Calculated properties

* LaRu$_3$Ga$_2$ [P6/mmm]: r²SCAN interband ε$_2$ at 0.5 eV 57, interband ε$_2$ at 0.75 eV 72, interband ε$_2$ at 1 eV 53, interband ε$_2$ at 1.25 eV 34, interband ε$_2$ at 1.5 eV 17, interband ε$_2$ at 2 eV 15
* Cs$_2$PtPa$_3$O$_{12}$ [R$\bar{3}$m]: r²SCAN shortest Pt–O bond length 1.91 Å, shortest Pa–O bond length 2.15 Å, shortest Cs–O bond length 3.39 Å
* Ru$_3$Sn$_2$S$_2$ [R$\bar{3}$m]: r²SCAN plasma frequency ω$_p$ 1.52 eV, Fermi velocity v$_F$ (rms) 2.17 ×10⁵ m/s, interconnect figure of merit ρλ 49.1 ×10⁻¹⁶ Ω m², lowest plasma frequency ω$_p$ 0.96 eV, plasma frequency along the direction where it is highest 1.74 eV, ρλ product along the best axis 38.1 ×10⁻¹⁶ Ω m²
* Ba$_3$Sn$_2$S$_7$ [P2$_1$/c]: r2SCAN+rVV10 energy above the convex hull 9 meV/atom, atomization energy per atom 4.49 eV atom⁻¹, mass per unit volume 4.20 g/cm3, heat of formation with spin-orbit effects included -1.556 eV atom⁻¹; vs experimental value: density = 4.21 g/cm³ (monoclinic, X-ray diffraction)
* ZrTe$_5$ [Cmcm]: HSE06 computed energy gap including spin-orbit interaction 0.00 eV; vs experimental value: band gap = 0.01 eV (orthorhombic Cmcm, single crystal, 2 K, magneto-optical transmission)
* InHfS$_2$ [P3m1]: r2SCAN+rVV10 energy width ΔE of the hyperbolic window 0.68 eV, average interband ε₂ between 800 and 2500 nm 15
* Tl$_2$Sn$_2$Si$_2$O$_7$ [P$\bar{3}$m1]: r²SCAN shortest Si–O bond length 1.63 Å, shortest Sn–O bond length 2.08 Å, shortest Tl–O bond length 2.99 Å
* Tl$_2$PuS$_3$ [P2$_1$/m]: r2SCAN+rVV10 shortest Pu–S bond length 2.60 Å, shortest Tl–S bond length 3.01 Å
* La$_5$Sn$_3$Br [P6$_3$/mcm]: r²SCAN bare Drude plasma energy 1.44 eV, minimum unscreened plasma energy over polarizations 1.12 eV, lowest plasmon excitation energy 9.83 eV, solar absorptance α$_s$ (opaque) 54 %, visible light transmittance of a 10 nm film 29 %, energy width ΔE of the hyperbolic window 0.00 eV
* Fr$_3$PoF$_8$ [I$\bar{4}$2m]: r²SCAN E$_{form}$ -2.56 eV atom⁻¹
* Mg4In3Bi2 [P-1]: r2SCAN+rVV10 product of resistivity and electron mean free path along the least favourable axis 18.7 ×10⁻¹⁶ Ω m²
* ordered Mg$_{0.5}$Cd$_{0.5}$Se [Pc]: r2SCAN+rVV10 E$_{form}$ -1.03 eV atom⁻¹
* BaNiIn4 [Cmcm]: r²SCAN (remark: metallic, and in good metals electrons carry most of the heat) B/G ratio 1.62, longitudinal speed of sound 3.57 km s⁻¹, speed of sound (transverse waves) 2.08 km s⁻¹, average elastic wave velocity v$_m$ 2.30 km s⁻¹, θ$_D$ 235 K, κ$_{min}$ 0.50 W/(m K)
* C9H12O4 [P1]: r2SCAN+rVV10 shortest H–O bond length 1.01 Å, shortest C–H bond length 1.08 Å, shortest C–O bond length 1.24 Å, smallest carbon–carbon separation d$_{min}$ 1.34 Å
* Zr$_3$NiBi [P2$_1$/m]: r²SCAN lightness (L*) 74, CIE 1976 a* coordinate 0.00, CIELAB b* 2, chroma in the CIE L*a*b* colour space 2
* Gd$_5$Ge$_3$O [P6$_3$/mcm]: r²SCAN shortest Gd–O bond length 2.53 Å, shortest Gd–Ge bond length 2.95 Å
* Ba$_2$Rh$_5$Sn$_4$ [Fmmm]: r²SCAN plasma frequency ω$_p$ 2.96 eV, Fermi velocity v$_F$ (rms) 3.90 ×10⁵ m/s, interconnect figure of merit ρλ 24.2 ×10⁻¹⁶ Ω m², lowest plasma frequency ω$_p$ 1.71 eV, plasma frequency along the direction where it is highest 4.37 eV, ρλ product along the best axis 12.0 ×10⁻¹⁶ Ω m²
* Sr$_3$Ca$_2$Bi$_4$ [P2$_1$/c]: HSE06 computed E$_{gap}$ 0.32 eV
* Fe$_6$O$_7$F$_5$ [Pm]: r2SCAN+U E$_{form}$ -1.95 eV atom⁻¹
* MgMnRu$_4$Ga$_2$ [P4/mmm]: r²SCAN bulk modulus 195 GPa
* GdAlO3 [R-3c]: r²SCAN occupation n_5d per Gd atom 1.2, occupied Gd 5d band centre relative to the VBM -2.67 eV, occupation n_4f per Gd atom 7.1, occupied Gd 4f band centre relative to the VBM -2.56 eV, occupation n_3p per Al atom 0.6, occupied Al 3p band centre relative to the VBM -3.94 eV
* La$_2$Ir$_3$Sn$_5$ [Cmc2$_1$]: r²SCAN 5d-projected local density of states at the Fermi level per eV per lanthanum atom 0.56, 4f-projected local density of states at the Fermi level per eV per lanthanum atom 0.094, 5d-projected local density of states at the Fermi level per eV per iridium atom 0.45, 5s-projected local density of states at the Fermi level per eV per tin atom 0.056, 5p-projected local density of states at the Fermi level per eV per tin atom 0.39
* Sr$_2$Pd$_2$GaAl [Ibam]: r²SCAN 4d-projected local density of states at the Fermi level per eV per strontium atom 0.54, 4d-projected local density of states at the Fermi level per eV per palladium atom 0.21, 4s-projected local density of states at the Fermi level per eV per gallium atom 0.053, 4p-projected local density of states at the Fermi level per eV per gallium atom 0.64, 3p-projected local density of states at the Fermi level per eV per aluminum atom 0.59
* LaFeGe$_3$ [I4mm]: r²SCAN product of resistivity and electron mean free path along the least favourable axis 24.7 ×10⁻¹⁶ Ω m², degree of spin polarization of the current 50 %
* FeAs$_2$O$_4$ [P4$_2$/mbc]: r2SCAN+U effective mass of electrons 1.00 mₑ
* Ba2CuO2I2 [I4/mmm]: HSE06 maximum absolute local magnetic moment on Cu (atomic-sphere integration) 0.66 Bohr magnetons
* La$_7$PS$_5$ [Cmcm]: r2SCAN+rVV10 average La Bader charge 1.39 e, average P Bader charge -1.94 e, average S Bader charge -1.56 e
* intermetallic MgHfRh2Ga2 [P-3m1]: r²SCAN N(E$_F$) with SOC 0.53 per eV per atom
* CaMgAu$_4$ [C2/m]: r²SCAN E$_{form}$ -0.57 eV atom⁻¹
* Rb$_3$RhF$_6$ [C2/m]: r2SCAN shifted to the HSE06 gap RI (long-wavelength limit) 1.50, high-frequency dielectric constant 2.26, refractive index n (λ = 589 nm) 1.51, double refraction at long wavelengths 0.006, optical birefringence at 589 nm 0.006, Abbe number 67
* NaTl2InBr6 [R-3]: r2SCAN+rVV10 average Na Bader charge 0.87 e, average Tl Bader charge 0.73 e, average In Bader charge 1.56 e, average Br Bader charge -0.65 e
* KNaIn$_2$Cl$_8$ [I$\bar{4}$]: r²SCAN r²SCAN energy gap without spin-orbit interaction 3.98 eV